First-principles data

With SevenNet-0 (machine-learned potential), we obtain for cementite (Fe3C) in Pnma, orthorhombic (+2% [001] uniaxial strain) an energy relative to the unstrained cell of 1.946 meV/atom and a uniaxial stress, positive in tension of 3.319 GPa.
With PBEsol, we obtain for CuAu-type InGaAs2 (at 1.5 GPa) (remark: without LO-TO splitting) a highest zone-center phonon of 247 cm⁻¹.
Calculations on orthorhombic Na2TeO3 in Pma2, orthorhombic (+1.5% [100] uniaxial strain) with PBEsol yield a volume of 16 Å³ per atom. In experiments on unstrained Na2TeO3 (P21/c), the volume is 14.67 Å³/atom (diffraction).
With PBE, we obtain for MgZnSSe in P3m1 (+1% biaxial strain in the (0001) plane) a lowest optical phonon at the zone centre (negative if imaginary) of 59.22 cm⁻¹ and a mean electronic relative permittivity of 5.370.